Computed values

crystal  symmetry  system  functional  V/N [A^3/atom]  lab value
TiPt5P  P4/mmm  -  DFT-LDA  15  -
enargite-type copper thiophosphate  -  -1.6% biaxial strain in the (001) plane  GGA-PBEsol  16  unstrained Cu3PS4 (Pmn21): volume = 17.52 Å³/atom (diffraction)
MgTaRh2  Fm-3m  -  BEEF-vdW  16  -
PdNiGe2  Pmc2_1  -  GGA-PBEsol  14  -